Simulation summary

formula & symmetry & system & theory & remark & result & experiment \\
\hline
AgInS2 & No. 166 & - & MACE-MPA-0 (machine-learned potential) & without LO-TO splitting & highest zone-center phonon 246 cm⁻¹ & - \\
Ho3Mn4Ge6 & I4/mmm & - & GGA-PBE & - & lattice constant a 3.915 Å; lattice constant c 30.61 Å & - \\
1T-FeCl2 & No. 164 & -2% biaxial strain parallel to (0001) & rev-vdW-DF2 & - & density of states within about 0.2 eV of the Fermi level 0.737 states/eV per atom; mean Fermi velocity 1.630 10⁵ m/s; spin polarisation near the Fermi level -100 %; largest spin moment on one atom 3.486 μB; energy relative to the unstrained cell 5.103 meV/atom; mean in-plane stress, positive in tension -1.929 GPa & unstrained FeCl2 (hexagonal, R-3m): ordered moment = 4.4 μB (for Fe, neutron diffraction) \\
LiAuMoCl6 & No. 146 & - & rev-vdW-DF2 & - & density of states within about 0.2 eV of the Fermi level 0.550 states/eV per atom; spin polarisation near the Fermi level 100 %; largest spin moment on one atom 1.655 μB & - \\
Nb2W2Se7Te & No. 8 & -3% biaxial strain parallel to (100) & PBE+D3(BJ) & - & lattice constant a 26.44 Å; lattice constant b 3.281 Å; lattice constant c 5.678 Å; density 8.523 g/cm³; mean distance to the nearest neighbour 2.555 Å; shortest distance from Te to its first shell of neighbours 2.729 Å & - \\
SrAl4 & No. 139 & under uniaxial strain of -3% in the [001] direction & GGA-PBE & - & lattice constant a 4.496 Å; lattice constant c 10.92 Å; density 2.942 g/cm³; mean distance to the nearest neighbour 2.780 Å; shortest distance from Al to its first shell of neighbours 2.561 Å; longest distance from Al to its first shell of neighbours 2.675 Å & unstrained SrAl4 (I4/mmm): a = 4.459 Å, density = 2.948 g/cm³ (X-ray density) \\
H2NiO2 & No. 164 & +1.5% (0001) biaxial strain, out-of-plane dimension fixed & r2SCAN+rVV10 & - & magnetic moment 0.4 μB per atom & - \\
ZnSnPBi & No. 24 & - & GGA-PBEsol & - & volume 28 Å³ per atom & - \\
LiZnN & F-43m & -0.8% biaxial strain in the (110) plane & CHGNet 0.3.0 (machine-learned potential) & - & energy relative to the unstrained cell 0.616 meV/atom; mean in-plane stress, positive in tension -1.329 GPa & - \\
NiFe & C2/m & -0.8% uniaxial strain along [001] & PET-OMat-S (machine-learned potential) & - & volume 11 Å³ per atom & unstrained NiFe (P4/mmm): volume = 11.49 Å³/atom (diffraction) \\
Mg10TlCd & No. 5 & - & PET-MAD-S 1.6 (machine-learned potential) & - & volume 22 Å³ per atom & - \\
collapsed tetragonal CaFe2As2 & - & -1.6% biaxial strain parallel to (110) & WC & - & density of states within about 0.2 eV of the Fermi level 0.485 states/eV per atom & - \\
Ti2Nb2Co5Ni & No. 123 & under uniaxial strain of +1.5% in the [110] direction & DFT-LDA & - & magnetic moment 0.2 μB per atom & - \\
AlN & P-6m2 & - & r2SCAN meta-GGA & doubtful: it includes the strain energy of another functional's geometry & energy relative to the rocksalt structure 714.7 meV/atom & - \\
AgGaOS & No. 160 & - & GGA-PBEsol & - & formation energy -0.6 eV per atom & - \\
InTaSe4 & P-6m2 & - & DFT-LDA & - & density of states within about 0.2 eV of the Fermi level 0.786 states/eV per atom & - \\